Calculated properties

crystal, symmetry, system, method, average volume per atom [Å³/atom], expt.
SnAu2Cl8, P-1, -, r2SCAN+D3(BJ), 25, -
MgRuAgIn intermetallic, P-42m, -, r2SCAN meta-GGA, 17, -
CrIr3, Pm-3m, -, r2SCAN meta-GGA, 14, -
Co3Pt2Pd5, P4/mmm, -, EAM (force field), 14, -
Rh6PdCu intermetallic, C2/m, +1.5% equibiaxial strain in (001), r2SCAN meta-GGA, 14, -
Ba2GePbS8Sr2, Pm, -, GGA-PBEsol, 27, -
barium molybdenum sulfide BaMoS3, Pm-3m, -, HSE06 hybrid DFT, 22, -
Ag4O4STe, P2_13, at a pressure of 10 GPa, r2SCAN meta-GGA, 15, -
In2MgSSeTe2, Cm, -, MACE-MPA-0+D3(BJ) (machine-learned potential), 31, -
CsRhSe2, R-3m, -, r2SCAN meta-GGA, 26, -
CaGeBr6, Fm-3m, -, r2SCAN meta-GGA, 39, -
YIrGe2, Cmcm, -, HSE06 hybrid DFT, 19, -
gamma-N4Si3, Fd-3m, -, PET-OMAD-S (machine-learned potential), 8, "N4Si3 (P63/m): volume 10.39 Å³/atom (150 K, diffraction)"
CN6O, Pnma, at a pressure of 4 GPa, rev-vdW-DF2, 11, "CN6O (Pnma) at ambient pressure: volume 13.58 Å³/atom (150 K, diffraction)"
TaMnPt2 intermetallic, I4/mmm, -, GGA-PBEsol, 15, -
Ti5Co2, C2/c, -, r2SCAN+rVV10, 15, -
Au7Ag2In2 intermetallic, C2/m, "ε_[001] = +1%, uniaxial", r2SCAN meta-GGA, 19, -
Al2AsB2P3, P3m1, -, r2SCAN+SOC, 16, -
half-Heusler MgPtSn, -, -, rVV10, 22, -
Sr3Zn intermetallic, P4/mmm, +2% equibiaxial strain in (001), PET-MAD-S 1.6 (machine-learned potential), 43, -
Pb2SSe7Sn6, Cm, +1% equibiaxial strain in (010), rev-vdW-DF2, 27, -
TaPt3Se8, C2/m, -1.6% uniaxial strain along [001], rVV10, 23, -
Sr5CaO6, C2/m, -2% biaxial strain in the (010) plane, HSE06 hybrid DFT, 16, -
CoAl2Sn2 intermetallic, C2/m, -, GGA-PBEsol, 19, -